DFT results

When trigonal ordered MoS1.5Se0.5 (space group P3m1) is calculated with DFT-PBE, the density of states within about 0.2 eV of the Fermi level is 0.397 states/eV per atom.
We ran PET-MAD-S 1.6 (machine-learned potential) on Cs2YAgF6 (space group Fm-3m) (+4.5% biaxial strain in the (110) plane, other dimensions held) and found that its energy relative to the unstrained cell is 20.29 meV/atom and its mean in-plane stress, positive in tension is 3.307 GPa.
When orthorhombic barium titanate is calculated with GW (G₀W₀@PBE), the calculated band gap is 4.03 eV. Experiment gives BaTiO3 (P4mm) a band gap of 3.3 eV (n-type).
When monoclinic Ge4 Ni1 Pt2 Zr1 (space group Pm) is calculated with DFT-r2SCAN, the volume is 17.0 Å³ per atom.
We ran DFT-PBEsol on rhombohedral Co3 Li2 O8 Ta1 (space group R-3m) and found that its bulk modulus is 149 GPa.
When cubic Cu1 Ti1 (space group Pm-3m) (on the lattice of ScCu) is calculated with DFT-PBE, the shear modulus (Hill average) is 27.14 GPa, the Young's modulus (Hill average) is 70.15 GPa, the elastic constant C11 is 75.57 GPa, the elastic constant C12 is 46.66 GPa, the elastic constant C44 is 41.33 GPa and the largest spin moment on one atom is 0.578 μB. Experimentally, unstrained Cu1 Ti1 (amorphous) has a Young's modulus of 98.1 GPa.
When rhombohedral ordered Sc0.8Ga0.2N (space group R-3m) (on the lattice of Sc4InN5) is calculated with DFT-PBEsol, the mean distance to the nearest neighbour is 2.249 Å and the mean distance from the Ga site to its 6 nearest neighbours is 2.208 Å.
We ran DFT-PBEsol on Pd2GeSi (space group Pmn21) and found that its longest distance from Si to its first shell of neighbours is 2.853 Å.
When rhombohedral La1 O6 Sb1 Sc2 (space group R32) is calculated with SevenNet-0 (machine-learned potential) (remark: without LO-TO splitting), the highest zone-center phonon frequency is 647 cm⁻¹.
When orthorhombic Ni1 O2 Sr1 (space group Cmcm) (spins alternating (001) planes) is calculated with DFT-PBEsol, the density is 5.418 g/cm³ and the mean distance to the nearest neighbour is 2.013 Å.
When orthorhombic Ge2 N2 O1 (space group Cmc21) (+0.8% biaxial strain in the (001) plane) is calculated with DFT-PBE, the calculated band gap is 2.80 eV.
We ran PET-OMAD-S (machine-learned potential) on orthorhombic Bi1 Ga1 Sn2 Y2 (space group Amm2) and found that its lowest optical phonon at the zone centre (negative if imaginary) is 34.96 cm⁻¹.
We ran DFT (LDA) on tetragonal Hf2 O9 Sr3 Zr1 (space group P4/mmm) and found that its calculated smallest direct gap is 3.685 eV.
When tetragonal nickel oxide (space group I-4m2) is calculated with DFT-PBE (remark: not the ground state), the density of states within about 0.4 eV of the Fermi level is 0.988 states/eV per atom and the largest spin moment on one atom is 1.149 μB. Experiment gives NiO (rhombohedrally distorted rocksalt, antiferromagnetic, Fm-3m) an ordered moment of 1.9 μB (for Ni, 7.7 K, neutron powder diffraction).
We ran DFT-r2SCAN on alpha2-trititanium aluminide (remark: without LO-TO splitting) and found that its highest zone-center phonon frequency is 319 cm⁻¹.
When orthorhombic Cd5 Hg2 Se1 Te6 (space group Imm2) (+3% biaxial strain in the (001) plane, other dimensions held) is calculated with PET-OMAD-S+D3(BJ) (machine-learned potential), the energy relative to the unstrained cell is 16.29 meV/atom and the mean in-plane stress, positive in tension is 2.535 GPa.
We ran DFT-PBEsol on a two-dimensional structure of As4 Br3 P3 (+2.4% uniaxial strain along a shortest lattice vector, other dimensions held) (remark: doubtful) and found that its electron affinity is 4.74 eV.
When orthorhombic Co3 Ga1 Ho2 Sn4 (space group Cmc21) is calculated with DFT-PBE, the formation energy is -0.39 eV per atom.
When monoclinic Al1 As2 Br2 Nb1 (space group P2/m) is calculated with DFT (LDA), the calculated band gap is 0.00 eV.
When wurtzite zinc sulfide (space group P63mc) is calculated with DFT-PBE (remark: without LO-TO splitting), the highest zone-center phonon frequency is 322 cm⁻¹. As measured, ZnS (F-43m) has a highest zone-centre phonon of 277 cm⁻¹ (Raman scattering at room temperature).
When 8H-silicon carbide (-0.75% biaxial strain in the (0001) plane) is calculated with GFN1-xTB (tight binding), the volume is 11.1 Å³ per atom. Experimentally, unstrained SiC (8-layer polytype, P63mc) has a volume of 10.34 Å³/atom (diffraction).
When monoclinic zinc metastannate (space group C2/m) is calculated with DFT-PBEsol, the lattice constant a is 11.11 Å, the lattice constant b is 3.209 Å, the lattice constant c is 8.181 Å, the density is 5.745 g/cm³, the mean distance to the nearest neighbour is 1.977 Å and the β of the conventional cell is 113.0 °.
When trigonal Au3 Rb1 Se2 (space group P-3m1) (+1.2% biaxial strain in the (0001) plane) is calculated with PET-OMat-S (machine-learned potential), the energy relative to the unstrained cell is 0.328 meV/atom and the mean in-plane stress, positive in tension is 0.140 GPa.
When trigonal magnesium tin nitride (space group P3m1) is calculated with WC, the lowest optical phonon at the zone centre (negative if imaginary) is 126.2 cm⁻¹.